Task: estimate the revPBE result for tetragonal ZrO₂.
Answer: lattice parameter a 3.638 angstrom and c-axis lattice parameter 5.346 angstrom
In the lab, ZrO2 (P42/nmc) shows a = 5.11 Å (tetragonal, face-centred fluorite-type cell).

Q: What does HSE06 give for heazlewoodite (Ni₃S₂)?
A: The lattice parameter a is 5.674 angstrom and the c-axis lattice parameter is 7.035 angstrom.
In experiments on it, a = 5.731, c = 7.119 Å (diffraction).

Task: estimate the r2SCAN result for Cs₂ZnGe₃S₈ (space group P2₁/c, no. 14) (remark: it relaxed far from the starting structure).
Answer: lattice parameter a 7.317 angstrom, b-axis lattice constant 17.078 angstrom, c-axis lattice parameter 15.474 angstrom and β angle 123.33 degrees

Q: What does B3LYP give for sodium beta-alumina (NaAl₁₁O₁₇)?
A: The lattice parameter a is 5.621 angstrom and the c-axis lattice parameter is 22.685 angstrom.
When it is measured, a = 5.59, c = 22.53 Å (beta alumina, nominal formula, Na-rich in practice).

Task: estimate the r2SCAN result for the cesium indium telluride CsInTe₂ (space group C2/c, no. 15).
Answer: lattice parameter a 12.553 angstrom, b-axis lattice constant 12.553 angstrom, c-axis lattice parameter 18.327 angstrom and β angle 99.85 degrees

Q: What does r²SCAN+D3 give for PbBiO2Cl (space group Cmcm)?
A: The lattice parameter a is 5.624 angstrom, the b-axis lattice constant is 12.343 angstrom and the c-axis lattice parameter is 5.572 angstrom.
When it is measured, a = 5.627, b = 12.425, c = 5.575 Å (diffraction, on the paper's own axes).

Q: What does r2SCAN give for alpha-Bi₂O₃?
A: The lattice parameter a is 5.870 angstrom, the b-axis lattice constant is 8.222 angstrom, the c-axis lattice parameter is 7.514 angstrom and the β angle is 112.94 degrees.
Measurements on it find a = 5.849, b = 8.164, c = 7.504 Å (alpha, monoclinic, 300 K, synchrotron powder XRD, on the paper's own axes).

Q: What does r²SCAN+rVV10 give for the cadmium rhenium oxide Cd₂Re₂O₇ (space group Fd3̄m, no. 227)?
A: The lattice parameter a is 10.199 angstrom.
When it is measured, a = 10.226 Å (Ca2Nb2O7 type, 298 K).

Task: estimate the PBEsol result for filled skutterudite CeFe4P12 (space group Im-3).
Answer: lattice parameter a 7.704 angstrom
When CeFe4P12 (Im-3) is measured, a = 7.791 Å (single crystal, 300 K, synchrotron X-ray azimuthal scan).

Task: estimate the BEEF-vdW result for Cu3Au-type Pd₃Sn.
Answer: lattice parameter a 4.073 angstrom
Measurements on Pd3Sn (Pm-3m) find a = 3.976 Å (single crystal, powder X-ray diffraction).

Task: estimate the r²SCAN+D3 result for D022 VAl₃ (space group I4/mmm, no. 139).
Answer: lattice parameter a 3.722 angstrom and c-axis lattice parameter 8.191 angstrom
When VAl3 (I4/mmm) is measured, a = 3.78, c = 8.321 Å (diffraction).

Q: What does revPBE+D3 give for MgAl₂O₄ spinel (space group Fd3̄m, no. 227)?
A: The lattice parameter a is 8.105 angstrom.
Measurements on it find a = 8.086 Å (spinel, in two-phase Mg/Al oxide calcined at 1173 K, powder XRD).

Task: estimate the r2SCAN result for Ba3Dy2P4S16 (space group Pbcn).
Answer: lattice parameter a 19.277 angstrom, b-axis lattice constant 10.345 angstrom and c-axis lattice parameter 12.702 angstrom
When it is measured, a = 19.112, b = 10.265, c = 12.602 Å (293 K, diffraction, on the paper's own axes).

Task: estimate the PBE0 result for orthorhombic OsB₂.
Answer: lattice parameter a 2.853 angstrom, b-axis lattice constant 4.668 angstrom and c-axis lattice parameter 4.071 angstrom
Experiment gives it a = 2.873 Å (powder XRD, on the paper's own axes).

Task: estimate the HSEsol result for α-Fe.
Answer: lattice parameter a 2.876 angstrom
As measured, it has a = 2.866 Å (bcc).

Task: estimate the revTPSS result for rock-salt LaTe.
Answer: lattice parameter a 6.444 angstrom
Experimentally, it has a = 6.41 Å (rock-salt).

Task: estimate the r²SCAN0 result for hexagonal Laves phase ScOs₂.
Answer: lattice parameter a 5.161 angstrom and c-axis lattice parameter 8.512 angstrom
As measured, ScOs2 (P63/mmc) has a = 5.179, c = 8.484 Å (hexagonal Laves C14, MgZn2-type, 300 K, powder XRD).

Q: What does B3LYP give for hexagonal Mn₅Si₃ (space group P6₃/mcm, no. 193)?
A: The lattice parameter a is 7.115 angstrom and the c-axis lattice parameter is 4.970 angstrom.
In the lab, it shows a = 6.91, c = 4.814 Å (Mn5Si3 type).

Q: What does r2SCAN give for ferroelectric LiTaO₃?
A: The lattice parameter a is 5.141 angstrom.
When it is measured, a = 5.154, c = 13.781 Å (single crystal, 298 K, congruent composition).

Q: What does r²SCAN-L give for rock-salt CaS (space group Fm-3m)?
A: The lattice parameter a is 5.665 angstrom.
Experimentally, it has a = 5.689 Å (powder, X-ray diffraction).

Q: What does PBEsol give for zinc-blende BeSe (space group F4̄3m, no. 216)?
A: The lattice parameter a is 5.138 angstrom.
In the lab, it shows a = 5.139 Å (sphalerite, 298 K).

Task: estimate the SCAN result for alpha-Mg3Bi2 (space group P-3m1).
Answer: lattice parameter a 4.659 angstrom and c-axis lattice parameter 7.346 angstrom
In the lab, Mg3Bi2 (P-3m1) shows a = 4.68 Å (α hP5).

Task: estimate the PBEsol result for Fe3Si (space group Fm-3m).
Answer: lattice parameter a 5.528 angstrom
As measured, it has a = 5.653 Å.

Task: estimate the RPBE result for the bismuth titanium oxide Bi₁₂TiO₂₀ (space group I23, no. 197).
Answer: lattice parameter a 10.530 angstrom
In experiments on it, a = 10.175 Å.